Computed values

AuInCr4Te8 in #216 by GGA-PBEsol → DOS near EF (about ±0.4 eV) 0.267 states/eV per atom, spin polarization near the Fermi level 42.21 %, largest local magnetic moment (spin contribution) 2.899 Bohr magnetons
Cd3S2Te in C2/m, +0.75% shear strain between [010] and [100] by GGA-PBEsol → DOS near EF (about ±0.4 eV) 0.151 states/eV per atom, strain energy Es 0.107 meV/atom, shear component of the stress tensor 0.206 GPa
Nb3TiO8 in Cmmm, -1.5% uniaxial strain along [010] by r2SCAN meta-GGA → DOS near EF (about ±0.4 eV) 0.395 states/eV per atom, strain energy Es 4.016 meV/atom, applied uniaxial stress (σ > 0 for tension) -7.218 GPa
Ge2Si9C in #156, (0001) plane strained biaxially by -0.8% by GGA-PBEsol → DOS near EF (about ±0.4 eV) 0.086 states/eV per atom, strain energy Es 1.706 meV/atom, average in-plane normal stress (+ tensile, − compressive) -1.733 GPa
W3TaGeSi7 in #44 by revPBE → DOS near EF (about ±0.4 eV) 0.239 states/eV per atom
C14 Laves phase NbFe2 in #194, strained +0.75% in shear between [0001] and [1-100] by GGA-PBE → DOS near EF (about ±0.4 eV) 1.365 states/eV per atom, spin polarization near the Fermi level -5.49 %, largest local magnetic moment (spin contribution) 1.398 Bohr magnetons, strain energy Es 0.172 meV/atom, shear component of the stress tensor 0.578 GPa
TaNbCN in #174, (11-20) plane strained biaxially by +1.5% by GGA-PBE → DOS near EF (about ±0.4 eV) 0.357 states/eV per atom, strain energy Es 8.056 meV/atom, average in-plane normal stress (+ tensile, − compressive) 7.379 GPa
MoNbAl4 in P2 by DFT-LDA → DOS near EF (about ±0.4 eV) 0.772 states/eV per atom
FeO in #119 by r2SCAN+rVV10 → DOS near EF (about ±0.4 eV) 0.524 states/eV per atom, largest local magnetic moment (spin contribution) 2.842 Bohr magnetons [expt.: FeO (Fm-3m): ordered moment = 4.03 μB (for Fe, for the composition Fe₀.₉₉O, at 8 K, by neutron diffraction, on a powder)]
HfMn6Sn6 in #191, (0001) plane strained biaxially by -0.75% by WC → DOS near EF (about ±0.4 eV) 0.541 states/eV per atom, spin polarization near the Fermi level -2.72 %, largest local magnetic moment (spin contribution) 2.336 Bohr magnetons [expt.: unstrained HfMn6Sn6 (P6/mmm): ordered moment = 2.18 μB (for Mn, at 2 K, by neutron diffraction)]
MoC in #194 by DFT-LDA (remark: doubtful: the average over energy may be far from the value at the Fermi level itself, and can even change the other way) → DOS near EF (about ±0.4 eV) 0.365 states/eV per atom
Ge5S4Se6 in P-3m1, +1.2% biaxial strain in the (0001) plane by r2SCAN meta-GGA → DOS near EF (about ±0.4 eV) 0.167 states/eV per atom
WMo2VS8 in #25 by GGA-PBE → DOS near EF (about ±0.4 eV) 0.237 states/eV per atom
Ge2Sn5C5 in P3m1 by rev-vdW-DF2 → DOS near EF (about ±0.4 eV) 0.314 states/eV per atom
Mo3ReS8 in #25, +0.5% [010] uniaxial strain by GFN1-xTB (tight binding) (remark: doubtful: it relaxed to a cell whose proportions differ from the given one's by over 8%) → DOS near EF (about ±0.4 eV) 0.229 states/eV per atom, strain energy Es 0.098 meV/atom, applied uniaxial stress (σ > 0 for tension) 0.388 GPa
ZrMo3Fe3Ge6 in #35 by rSCAN (remark: not the ground state) → DOS near EF (about ±0.4 eV) 0.486 states/eV per atom, spin polarization near the Fermi level -18.80 %, largest local magnetic moment (spin contribution) 2.650 Bohr magnetons
Fe2PtMn9 in #123 by GGA-PBEsol → DOS near EF (about ±0.4 eV) 1.400 states/eV per atom
Hf2TiN3 in #10 by revTPSS → DOS near EF (about ±0.4 eV) 0.359 states/eV per atom
klockmannite CuSe in #194, (0001) plane strained biaxially by +3% by PBE+D4 → DOS near EF (about ±0.4 eV) 0.405 states/eV per atom
Ta6CAsN4 in #6, +3% [100] uniaxial strain by r2SCAN meta-GGA → DOS near EF (about ±0.4 eV) 0.194 states/eV per atom
Nb4Se5Te3 in P3m1 by DFT-LDA (remark: doubtful) → DOS near EF (about ±0.4 eV) 0.779 states/eV per atom
NiMn in P4/mmm, on the lattice of PtMn by GGA-PBEsol (remark: doubtful: the run may have ended in a false, metastable or unconverged electronic or spin state) → DOS near EF (about ±0.4 eV) 0.884 states/eV per atom, largest local magnetic moment (spin contribution) 3.542 Bohr magnetons
ordered W0.25Mo0.75Si2 in #12, (001) plane strained biaxially by -0.8% by r2SCAN meta-GGA → DOS near EF (about ±0.4 eV) 0.092 states/eV per atom, strain energy Es 3.047 meV/atom, average in-plane normal stress (+ tensile, − compressive) -4.474 GPa
CuRu2P2I2 in F-43m, -0.5% uniaxial strain along [111] by GGA-PBEsol → DOS near EF (about ±0.4 eV) 0.441 states/eV per atom
Nb2Se5 in #59 by DFT-LDA → DOS near EF (about ±0.4 eV) 0.338 states/eV per atom
Sn3CGe2 in #8 by GGA-PBEsol → DOS near EF (about ±0.4 eV) 0.166 states/eV per atom
HfMoTi2O8 in Cmm2 by GGA-PBE → DOS near EF (about ±0.4 eV) 0.295 states/eV per atom, spin polarization near the Fermi level 73.83 %, largest local magnetic moment (spin contribution) 0.874 Bohr magnetons
TaNbCo4 in R-3m, spins alternating (11-20) planes by r2SCAN meta-GGA → DOS near EF (about ±0.4 eV) 1.187 states/eV per atom, spin polarization near the Fermi level -0.21 %, largest local magnetic moment (spin contribution) 1.017 Bohr magnetons
TiNb3Si2C6 in #156 by GGA-PBE → DOS near EF (about ±0.4 eV) 0.303 states/eV per atom
ZrHfMo4N6 in #164 by GGA-PBEsol → DOS near EF (about ±0.4 eV) 0.346 states/eV per atom
VNbC2 in #227 by GGA-PBEsol → DOS near EF (about ±0.4 eV) 0.436 states/eV per atom, ΔE relative to the R-3m configuration 0.549 meV/atom
PdMn in #123 by GGA-PBEsol (remark: doubtful: the run may have ended in a false, metastable or unconverged electronic or spin state) → DOS near EF (about ±0.4 eV) 0.529 states/eV per atom, largest local magnetic moment (spin contribution) 3.619 Bohr magnetons [expt.: PdMn (CuAuI type, P4/mmm): ordered moment = 4.4 μB (for Mn, 298 K, neutron diffraction)]